We ran DFT-r2SCAN on O6PbPt2 (space group P-31m) and found that its bulk modulus is 113 GPa. We ran DFT-HSE06 on BTe (space group R-3m) and found that its calculated band gap is 2.02 eV. When BiPd5Se2 (space group I4/mmm) is calculated with DFT-r2SCAN, the net magnetic moment is 0.00 μB per atom. When AsBr4Cs (space group P2_1/c) is calculated with r2SCAN+rVV10, the formation energy is -1.00 eV per atom. We ran DFT-r2SCAN on CoGeU (space group Pnma) (remark: the magnetic order is undecided) and found that its largest atomic moment is 2.02 μB, its magnetisation is 0.25 T and its size of the spin polarisation at Fermi level is 44 %. In experiments on it, the saturation moment per atom is 0.02333 μB (orthorhombic TiNiSi-type, 2 K, magnetization). We ran DFT-r2SCAN on HfZn2Zr (space group Fm-3m) and found that its net magnetic moment is 0.00 μB per atom. We ran HSE06 with spin-orbit coupling where it matters, at 300 K on Sr(N3)2 (space group Fddd) and found that its density-of-states mass of the holes in HSE06 is 17.63 mₑ. When zinc-blende AlAs (space group F-43m) is calculated with r2SCANh, the net magnetic moment is 0.00 μB per atom. When Ir4Ru (space group I4/m) is calculated with DFT-r2SCAN, the density is 20.57 g/cm³, the energy above competing phases is 4 meV/atom, the cohesive energy is 6.97 eV/atom and the states at Fermi level is 0.83 per eV per atom. When the (11-22) surface of TiS (space group P-6m2) is calculated with DFT (LDA), the surface energy is 2.02 J/m². When HfCr2 (space group Fd-3m) is calculated with DFT-r2SCAN, the density is 9.96 g/cm³, the energy above competing phases is 85 meV/atom, the cohesive energy is 4.36 eV/atom and the states at Fermi level is 0.43 per eV per atom. Experimentally, HfCr2 (C14, P63/mmc) has a density of 10.2 g/cm³. We ran DFT-r2SCAN on InNbTeO5(TeO3) (space group Pca21) and found that its volume is 13.4 Å³ per atom. Measurements on it find a volume of 13.19 Å³/atom (298 K, diffraction). We ran r2SCAN+rVV10 on rhombohedral C60 polymer (C) (space group R-3m) and found that its volume is 9.9 Å³ per atom. When it is measured, the volume is 9.95 Å³/atom (diffraction). When interstitial Ag in ZrSnO4 (space group Cmmm) is calculated with the study of a defect (r2SCAN, against HSE06's band edges), the defect's formation energy in mid-gap, under the growth that favours it is 3.24 eV and the interstitial's formation energy in mid-gap, from its element is 3.24 eV. We ran an optimally tuned hybrid (PBE-based, with a spin-orbit correction) on GeS4Si (space group I-4) and found that its calculated excess of the least direct gap over the band gap, by the optimally tuned hybrid is 0.24 eV. When Hf5Sb3Zn (space group P6_3/mcm) is calculated with DFT-r2SCAN, the formation energy is -0.57 eV per atom. When GaSnO2 (space group R-3m) is calculated with DFT-r2SCAN (remark: with most of the surface rearranged), the elongation of the equilibrium shape is 1, the flatness of the equilibrium shape is 1.151, the share of the equilibrium shape on its main form of face is 65 %, the mean surface energy of the equilibrium shape is 0.45 J/m², the formation energy of a 5 nm particle is -1.472 eV per atom and the sphericity of the equilibrium shape is 0.88. When MoO6Y3 (space group R-3) is calculated with r2SCAN+U, the elongation of the equilibrium shape is 1, the flatness of the equilibrium shape is 1.05, the mean surface energy of the equilibrium shape is 1.46 J/m², the formation energy of a 5 nm particle is -3.302 eV per atom and the sphericity of the equilibrium shape is 0.93. When a W dopant on a Ti site in O20SnTi9 (space group C2/m) is calculated with the study of a defect in HSE06 (with r2SCAN's lattice and size correction), the defect's donor level by HSE06, below the conduction-band bottom is 0.42 eV and the defect's deepest level by HSE06, from the nearer band edge is 0.74 eV. We ran r2SCAN, against HSE06's band edges on a H interstitial defect in 2H-LiNbSe2 (space group P6_3/mmc) and found that its defect's donor level, below the conduction-band bottom is 0.19 eV, its defect's deepest level, from the nearer band edge is 0.19 eV and its formation energy of interstitial H⁺ at the valence-band top is 0.85 eV. When BaLi2MgO8P2 (space group P-3) is calculated with DFT-HSE06, the calculated band gap is 7.86 eV. We ran DD-r2SCANH with spin-orbit coupling on pyrite-type CdS2 (space group Pa-3) and found that its excess of the least direct gap over the band gap by DD-r2SCANH is 0.30 eV. When LaLu7Bi8O32 (space group I4) is calculated with B3LYP, the volume is 13.2 Å³ per atom. When In2MoO6 (space group P4_2/mnm) is calculated with DFT-HSE06, the volume is 12.2 Å³ per atom. We ran DFT-r2SCAN on Nb2TaW8 (space group C2/m) and found that its formation energy is -0.06 eV per atom. We ran DFT-r2SCAN on BHg2Rh2 (space group Cmcm) and found that its formation energy is -0.13 eV per atom. We ran DFT-PBEsol on the (100) facet of Ge4Sc2Zr3 (space group P2_1/c) and found that its surface energy is 1.49 J/m². We ran DFT-r2SCAN on Ca2ThHf6O16 (space group R-3) and found that its shear modulus is 85 GPa and its Young's modulus is 219 GPa. We ran r2SCAN+rVV10 on C2H6N4S2 (space group C2/c) and found that its bulk modulus is 16 GPa. When the (10-14) facet of Co2Fe5 (space group R-3m) is calculated with DFT-r2SCAN, the surface energy is 2.79 J/m². When B2Na2O6Pb (space group R-3) is calculated with DFT-HSE06, the calculated band gap is 3.18 eV. We ran DFT-r2SCAN on AlHfRh2 (space group I4/mmm) and found that its formation energy is -1.09 eV per atom.